1. ZrTiSe₄ in P2/m: r2SCAN+D3(BJ) shortest Zr–X distance (X in the first shell) 2.667 Å, longest Zr–X distance (X = first-shell neighbor) 2.668 Å
2. NpSbS in P4/nmm: PET-OMat-S (machine-learned potential) G_VRH 47.23 GPa, Young's modulus E in the Hill approximation 113.8 GPa, C11 130.9 GPa, C12 80.67 GPa, C13 9.71 GPa, C33 127.6 GPa
3. Hf₂CrMn in Fm3̄m, -3% [111] uniaxial strain: r2SCAN+SOC magnetic moment per atom 0.68 μB/atom
4. CaCu4P2 in P42/mnm: rev-vdW-DF2 D(E) averaged from about 0.4 eV below to about 0.4 eV above EF 0.206 states/eV per atom
5. BaFeSbO6 in P312, spins ferromagnetic: WC magnetic moment per atom 0.33 μB/atom
6. ZnNi₅ in R32: PET-OMat-S (machine-learned potential) bulk modulus B0 182 GPa
7. YZnPb in P63/mmc: DFT (r2SCAN) ΔHf -0.56 eV per atom
8. Nb₂AlC in P6₃/mmc, lattice fixed to that of Zr₂AlC: WC D(E) averaged from about 0.2 eV below to about 0.2 eV above EF 0.499 states/eV per atom
9. HfTiFe₃Sb₂ in P1: MACE-MPA-0 (machine-learned potential) relative energy vs. R3m ordering 33.79 meV atom⁻¹
10. Mn₂CuGa in P4/mmm: PET-OMat-S (machine-learned potential) C44 94.18 GPa, Poisson's ratio νH in the Hill approximation 0.249, longitudinal sound velocity vl (polycrystalline) 4.950 km s⁻¹, S-wave velocity of the polycrystalline material 2.862 km s⁻¹, Debye temperature from elastic constants 401.4 K
11. MnPd3Zn4 in P4/mmm, +2% biaxial strain in the (001) plane, other dimensions held: DFT-PBEsol D(E) averaged from about 0.2 eV below to about 0.2 eV above EF 0.424 states/eV per atom, spin polarization near the Fermi level -19.93 %, largest atomic spin magnetic moment 3.151 μ_B, strain energy 8.887 meV atom⁻¹, average of the two in-plane principal stresses (tension taken as positive) 5.100 GPa
12. La₂Y₂O₄I₃Br in I4mm, lattice fixed to that of La₂Bi₂O₄I₃Br: HSE06+D3 mean nearest-neighbour distance 2.659 Å, ⟨d⟩ from the Y site to its 4 NNs 2.266 Å
13. Fe₁₀CoPt in P1̄: hybrid DFT (HSE06) V/N 12.5 Å3/atom
14. Ti3Cu4 in I4/mmm, -1.5% uniaxial strain along [110]: DFT-PBEsol magnetic moment per atom 0.05 μB/atom
15. MnAl6 in Cmcm: DFT (r2SCAN) lattice parameter a 7.475 Å, b 6.398 Å, unit-cell edge length c 8.724 Å, density 3.452 g/cm3, mean nearest-neighbour distance 2.480 Å; vs measured: a = 7.552, b = 6.498, c = 8.87 Å (on the paper's own axes), density 3.31 g/cm³ (X-ray density, X-ray diffraction)
16. Ba2TiGeO6 in P4/mmm: hybrid DFT (HSE06) strong optical absorption onset E_onset at 10 μm⁻¹ 4.521 eV, reflectance at 589 nm 13.81 %, real part of the complex refractive index at 589 nm 2.183, extinction coefficient k at 589 nm 0.000, real part of the complex refractive index at 193 nm 1.926, extinction coefficient k at 193 nm 0.592
17. HfNb2Ta6C6 in Immm: PET-MAD-S 1.6 (machine-learned potential) softest optical mode frequency at q = 0 (negative if unstable) 102.8 cm-1
18. MgTl₂Se₄ in P4̄2m: PET-OMat-S (machine-learned potential) bulk modulus B0 24 GPa
19. Pd₄CoNi₄ in I4/mmm: EAM (force field) bulk modulus B0 159 GPa
20. YTi₂N₃ in I4/mmm, +2% biaxial strain parallel to (001): TM (remark: doubtful: the average over energy may be far from the value at the Fermi level itself, and can even change the other way) D(E) averaged from about 0.2 eV below to about 0.2 eV above EF 0.409 states/eV per atom
21. Ta₂Rh₂In in I4/mmm: MACE-MPA-0 (machine-learned potential) C44 43.35 GPa, Poisson's ratio νH in the Hill approximation 0.348, longitudinal sound velocity vl (polycrystalline) 3.794 km s⁻¹, S-wave velocity of the polycrystalline material 1.831 km s⁻¹, Debye temperature from elastic constants 237.3 K
22. V₂Pt₆B in Fm3̄m: DFT-PBEsol bulk modulus B0 248 GPa
23. C₃₄H₄₄ in P1̄, at a pressure of 1.5 GPa: HISS calculated band gap 2.25 eV
24. MgK₂SnS₄ in P4̄2m: r2SCAN0 calculated smallest direct gap 3.526 eV
25. Zn₅S₃Se₂ in R3m: vdW-DF2 V/N 22.7 Å3/atom
26. CaH₂ (calcium hydride) in Fm3̄m, relaxed from the Pbcn phase: mBJ calculated band gap 2.79 eV
27. Zr₂NiSi₃ in Fmmm: MACE-MPA-0 (machine-learned potential) G_VRH 88.21 GPa, Young's modulus E in the Hill approximation 218.7 GPa, Poisson's ratio νH in the Hill approximation 0.240, longitudinal sound velocity vl (polycrystalline) 6.760 km s⁻¹, S-wave velocity of the polycrystalline material 3.955 km s⁻¹, Debye temperature from elastic constants 518.5 K
28. Mo3Cr2 in P4/mmm: DFT-PBEsol D(E) averaged from about 0.2 eV below to about 0.2 eV above EF 0.646 states/eV per atom
29. Cs₂H₂SSe in P1̄: r2SCAN+D4 conduction-band effective mass 0.40 m_e
30. Mn₂Fe₅Pt₃ in P2/m: DFT (r2SCAN) calculated band gap 0.00 eV
31. Ba₄Ir₄Ga₂SiGe in I4mm, lattice fixed to that of Ca₄Ir₄Ga₂SiGe: hybrid DFT (HSE06) D(E) averaged from about 0.4 eV below to about 0.4 eV above EF 0.440 states/eV per atom
32. W₆Ni₇ in R3̄m, +1.5% biaxial strain parallel to (0001): DFT (r2SCAN) V/N 13.0 Å3/atom